First-principles data

melilite-type Ca$_2$MgSi$_2$O$_7$
functional: r²SCAN0
optical dielectric constant: 2.58

TmPt2 (Fd-3m)
functional: GGA-PBE
ΔH$_f$: -1.10 eV per atom

PdCrO2 (R-3m)
functional: r²SCAN+rVV10
cohesive energy: 5.20 eV per atom

CsMnBr$_3$ (P6$_3$/mmc)
functional: r²SCANh
calculated smallest valence-to-conduction band separation at the same k-point: 4.59 eV

NaLuS2 (R-3m)
functional: r²SCAN0
calculated energy band gap: 4.24 eV

B1 CaSe
functional: revPBE+D3
elastic tensor component C$_{33}$: 130 GPa
elastic tensor component C$_{44}$: 26.9 GPa
elastic tensor component C$_{66}$: 26.9 GPa

rock-salt SmS (Fm-3m), 4f electrons in the valence
functional: PBE0
V/N: 26.8 A^3/atom
expt.: volume 23.15 Å³/atom (diffraction)

skutterudite RhAs$_3$
functional: PET-OMat, Reuss's bound at 300 K, on a structure that the potential relaxed and DFT didn't
K$_0$: 110 GPa
expt.: bulk modulus 130 GPa (skutterudite)

YFe$_3$ (R$\bar{3}$m)
functional: rev-vdW-DF2
local spin moment on Y: 0.25 μ_B
local spin moment on Fe: 2.10 μ_B
expt.: ordered moment 1.77 μB (polycrystal, for Fe, 2 K, mean over Fe sites)

seligmannite (PbCuAsS$_3$)
functional: AM05
V/N: 22.5 A^3/atom
expt.: volume 22.49 Å³/atom (diffraction)

Sr$_2$Si$_5$N$_8$ (Pmn2$_1$)
functional: revPBE+D3
lattice constant a: 5.699 Å
b lattice parameter: 6.794 Å
unit-cell edge length c: 9.334 Å

C15 NbCo$_2$ (Fd$\bar{3}$m)
functional: GGA-PBE
lattice constant a: 6.730 Å
expt.: a = 6.777 Å (MgCu2 type)

Ca$_4$PrO(BO$_3$)$_3$ (Cm)
functional: r²SCANh
remark: 4f levels left out
calculated smallest valence-to-conduction band separation at the same k-point: 5.86 eV

CsBa$_2$SnS$_4$Cl (P2$_1$/c)
functional: vdW-DF3-opt2
V/N: 30.4 A^3/atom
expt.: volume 30.44 Å³/atom (153 K, diffraction)

FeB-type HfSi (Pnma)
functional: SCAN
V/N: 16.7 A^3/atom
expt.: volume 16.97 Å³/atom (diffraction)

B$_6$P (R$\bar{3}$m), structure from r2SCAN relaxation
functional: G₀W₀@r²SCAN
calculated smallest valence-to-conduction band separation at the same k-point: 3.65 eV

Bi$_2$Hg$_3$S$_2$Cl$_8$ (C2/m)
functional: LDA
ΔH$_f$: -0.88 eV per atom

BiCuOSe (P4/nmm)
functional: rev-vdW-DF2
longitudinal sound speed c$_l$: 3.78 km/s
transverse sound speed c$_T$: 1.93 km/s
θ$_D$: 247 K
expt.: longitudinal speed of sound 3290 m/s (298 K), transverse speed of sound 1900 m/s, or 1.9 km/s (298 K), Debye temperature 243 K (298 K, from elastic constants)

orthorhombic Mo$_2$C
functional: B3LYP
V/N: 12.6 A^3/atom

Bi3(TeO6)(BO3) (P63)
functional: r²SCAN
cohesive energy: 4.47 eV per atom

Ba$_3$MgTa$_2$O$_9$ (P$\bar{3}$m1)
functional: LAK
ΔH$_f$: -3.33 eV per atom

GdVO4 (I41/amd)
functional: optB88-vdW
local spin moment on Gd: 6.82 μ_B

NaBrO3 (P2_13)
functional: HSE06
θ$_D$: 302 K
expt.: Debye temperature 217 K (from elastic constants, BrO3 counted as one unit)

marcasite-type OsAs$_2$, structure from r2SCAN relaxation
functional: r²SCAN's gap plus its shift to 300 K, by r²SCAN's harmonic phonons, and in part a learned potential's expansion of a structure that it relaxed and DFT didn't
calculated energy band gap: 0.67 eV
expt.: band gap 0.9 eV (powder, 300 K, optical reflectance)

Ba$_2$GdInSe$_5$ (Cmc2$_1$)
functional: r²SCAN
net spin moment: 0.78 μB per atom

A15 Cr$_3$Ir
functional: LDA
V/N: 11.8 A^3/atom
expt.: volume 12.85 Å³/atom (diffraction)

orthorhombic LaGaO$_3$ (Pnma)
functional: r²SCAN
calculated smallest valence-to-conduction band separation at the same k-point: 4.51 eV
expt.: band gap 4.4 eV

BaFeF4 (Cmc21)
functional: GGA-PBE
V/N: 15.8 A^3/atom
expt.: volume 15.33 Å³/atom (diffraction)

rhombohedral SbI$_3$ (R$\bar{3}$), cell and ions relaxed in r2SCAN+rVV10
functional: G₀W₀@r²SCAN, plus r²SCAN's shift by spin-orbit coupling
calculated smallest valence-to-conduction band separation at the same k-point: 2.68 eV
expt.: band gap 2.2 eV

CePt (Cmcm)
functional: revTPSS
lattice constant a: 3.783 Å
b lattice parameter: 10.943 Å
unit-cell edge length c: 4.403 Å
expt.: a = 3.884, b = 10.845, c = 4.516 Å (diffraction, on the paper's own axes)

Ba3Ta2Se9 (P21/c)
functional: AM05
V/N: 28.3 A^3/atom
expt.: volume 28.37 Å³/atom (273 K, diffraction)

L10 FePt (P4/mmm)
functional: AM05
remark: in its own antiferromagnetic order
net spin moment: 0.00 μB per atom
expt.: net moment 1.7 μB/atom